## Al3B3N3P2Sb [P31m]
evGW0@PBEsol results
strong optical absorption onset E_onset at 10 μm⁻¹: 3.346 eV
reflectivity at 589 nm: 23.92 %
real refractive index (589 nm): 2.913
k (589 nm): 0.061
real refractive index (193 nm): 2.489
k (193 nm): 1.726

## In2Ga2BAs5 [Cm], +1% uniaxial strain along [100]
r²SCAN results
volume per atom: 22.9 Å³ per atom

## hexagonal BN
rev-vdW-DF2 results
calculated minimum direct band gap: 3.521 eV
measured: BN (hexagonal layered, P63/mmc): smallest direct gap = 6.36 eV (film, 300 K, photocurrent excitation spectroscopy)

## ordered In0.8Al0.1Ga0.1P0.6As0.4 [C2]
PET-OMAD-S (machine-learned potential) results
enthalpy of formation: -0.23 eV per atom

## intermetallic BaMgIn3 [I-4m2], under an applied pressure of 2 GPa
r2SCAN+D4 results
calculated energy band gap: 0.00 eV

## zinc nickel bromide (ZnNi2Br6) [P-31m]
rVV10 results
Voigt–Reuss–Hill shear modulus: 13.31 GPa
polycrystalline Young's modulus (Hill): 34.49 GPa
single-crystal elastic constant C11: 76.19 GPa
single-crystal elastic constant C12: 25.81 GPa
single-crystal elastic constant C13: 12.31 GPa
single-crystal elastic constant C33: 30.80 GPa

## KZnInCl6 [P312]
DD-r2SCANH results
calculated minimum direct band gap: 7.039 eV

## Ti4NbN4 [I4/m]
WC results
average DOS within approximately ±0.2 eV of the Fermi level: 0.483 states/eV per atom

## iron cobalt boride (FeCo2B4) [Immm]
HISS results
calculated energy band gap: 0.00 eV

## ordered Na0.5Li0.5VS2 [P-3m1], keeping the NaLiTa2S4 lattice
PET-OMAD-S (machine-learned potential) results
K_0: 56 GPa

## GeO3Sn [P21/c]
r2SCAN+rVV10 results
harmonic average of the effective mass of holes over crystal directions: 1.281 m_0

## intermetallic Sc2RuIr [Fm-3m]
r²SCAN results
K_0: 167 GPa